Simulation summary

[r2SCAN+D3(BJ)] BiSb3Te6 (Cm) (remark: without LO-TO splitting): top zone-centre optical mode = 170 cm⁻¹
[SG4] orthorhombic SnGe₂SiO₈ (Cmmm): hole eff. mass (directional harmonic avg.) = 1.396 m_0
[PBEsol] NaPtPO4 (I4/mcm): G_H = 22.95 GPa, isotropic Young's modulus in the Voigt–Reuss–Hill (VRH) scheme = 57.67 GPa, C11 = 36.45 GPa, C12 = 15.92 GPa, C13 = 13.22 GPa, C33 = 320.9 GPa
[r2SCAN] tetragonal KAgSe (P4/nmm): mean atomic volume = 26.1 Å³/atom; vs measured: volume 25.84 Å³/atom (diffraction)
[r2SCAN+D3(BJ)] monoclinic TiTeSe₄ (C2/m): lowest Γ-point phonon frequency excluding acoustic modes (imaginary reported as negative) = 45.83 cm⁻¹
[MACE-MPA-0 (machine-learned potential)] rock-salt ZrN, ε_biax = -1.6% in the (111) plane (remark: without LO-TO splitting): top zone-centre optical mode = 431 cm⁻¹
[PBEsol] hexagonal AgTi₅ (P-6m2) (remark: without LO-TO splitting): top zone-centre optical mode = 257 cm⁻¹
[GFN1-xTB (tight binding)] trigonal In₃Ga₂AlN₆ (P3m1): C44 = 29.10 GPa, ν_VRH = 0.319, Vickers hardness predicted by an empirical model = 5.389 GPa, polycrystalline longitudinal sound velocity = 4.940 km s⁻¹, S-wave velocity of the polycrystalline material = 2.548 km s⁻¹, Debye temperature from elastic constants = 344.6 K